Computed values

At the r2SCAN, corrected for spin-orbit coupling level, α-PdSn₂ shows a formation energy of -0.32 eV/atom. In the lab, it shows a formation enthalpy of -150 kJ/mol (at 300 K, by direct drop calorimetry).

According to PBE+U, HoVO₄ (I4₁/amd) has a bulk modulus of 131 GPa. Experimentally, HoVO4 (I41/amd) has a bulk modulus of 143 GPa (powder, high-pressure X-ray diffraction in argon).

At the HSE06 level, RbCuZrS3 (Cmcm) (on the r2SCAN structure) shows a calculated least direct gap of 1.50 eV. Experiment gives it a band gap of 1.44 eV (diffuse reflectance).

At the r2SCAN+D3 level, Y₃Ga₅O₁₂ (Ia3̄d) shows a calculated band gap of 4.33 eV. When it is measured, the band gap is 6.6 eV (garnet, 298 K).

According to HSE06, wurtzite InN (remark: without LO-TO splitting) has a highest zone-center phonon of 590 cm-1. In experiments on InN (F-43m), the highest zone-centre phonon is 457 cm⁻¹ (film, Raman scattering).

According to r2SCAN, LiNb₃O₈ (P2₁/c) has a calculated least direct gap of 3.65 eV. In the lab, LiNb3O8 (P21/c) shows a band gap of 3.71 eV (powder, diffuse reflectance).

At the revPBE level, rock-salt LaN (Fm-3m) shows a lattice constant a of 5.337 Å. Experiment gives LaN (Fm-3m) a = 5.3 Å (NaCl type).

According to r2SCAN, LaCuOSe (P4/nmm) has a lattice constant a of 4.056 Å and a lattice constant c of 8.811 Å. Experimentally, LaCuOSe (P4/nmm) has a = 4.067, c = 8.797 Å (powder, X-ray diffraction).

At the r2SCAN0 level, RbSc(SeO₃)₂ (P6₃mc) (on the r2SCAN structure) shows a calculated least direct gap of 7.02 eV. Experiment gives RbSc(SeO3)2 (P63mc) an optical gap of 4.9 eV (298 K, UV-vis diffuse reflectance).

According to r2SCAN0, T′-Nd₂CuO₄ (remark: 4f levels left out) has a calculated least direct gap of 4.25 eV.

At the OFR2 level, TmAu2 (I4/mmm) shows a formation energy of -0.93 eV/atom.

According to HSE06+D3, L12 TaRh₃ has a volume of 13.8 Å³/atom. Measurements on it find a volume of 14.38 Å³/atom (diffraction).

According to HSEsol, NaCl-type SmS (4f electrons in the valence) has a spin moment of Sm of 5.83 μB.

At the AM05 level, Eu2O2(SO4) (C2/c) shows a longitudinal speed of sound of 5.00 km/s, a transverse speed of sound of 2.52 km/s and a Debye temperature of 362 K. In experiments on Eu2O2(SO4) (C2/c), the Debye temperature is 360 K (powder, calorimetric, common value for Y, La and Eu compounds, +/-50 K, heat-pulse calorimetry).

At the r2SCANh, Reuss's bound, as under hydrostatic pressure level, FeOCl (Pmmn) shows a bulk modulus of 14 GPa. Experimentally, it has a bulk modulus of 45 GPa (FeOCl type, 6 K, XRD equation of state).

According to r2SCAN, rock-salt PbSe (Fm-3m) has a static dielectric constant of 412.0. Experimentally, it has a static permittivity of 210.

According to B3LYP, NaInTe2 (I4/mcm) has a calculated least direct gap of 1.93 eV.

At the optB88-vdW level, Ti₃SiC₂ MAX phase shows a bulk modulus of 184 GPa. In the lab, Ti3SiC2 (P63/mmc) shows a bulk modulus of 185.6 GPa.

At the revTPSS level, hcp Y (P6₃/mmc) shows a longitudinal speed of sound of 4.17 km/s, a transverse speed of sound of 2.47 km/s and a Debye temperature of 256 K. Measurements on it find a longitudinal speed of sound of 4.1 km/s (293 K), a transverse speed of sound of 2420 m/s, or 2.42 km/s (α) and a Debye temperature of 214 K (298 K, calorimetric).

At the PBE0 level, β-Bi₂Mo₂O₉ shows a lattice constant a of 11.951 Å, a lattice constant b of 10.870 Å, a lattice constant c of 16.962 Å and a cell angle β of 134.64 degrees.

According to vdW-DF2, CdCl2-type NiCl₂ has a formation energy of -0.92 eV/atom. When NiCl2 (R-3m) is measured, the formation enthalpy is -305.3 kJ/mol, or -1.055 eV/atom (298 K).

According to r2SCAN, C15 ZrMo₂ (Fd3̄m) has a formation energy of -0.13 eV/atom. As measured, ZrMo2 (Fd-3m) has a formation enthalpy of -17.4 kJ/mol (powder, high-temperature direct synthesis calorimetry).

At the LAK level, cristobalite-type BPO₄ shows a lattice constant a of 4.338 Å and a lattice constant c of 6.658 Å. Experimentally, it has a = 4.34, c = 6.65 Å (tetragonal, grown by chemical transport).

According to PBE0, rock-salt NaCl (Fm3̄m) (remark: of the electrons alone, at long wavelengths) has a refractive index of 1.54 and a birefringence of 0.000. When it is measured, the refractive index is 1.544 (rocksalt, white light).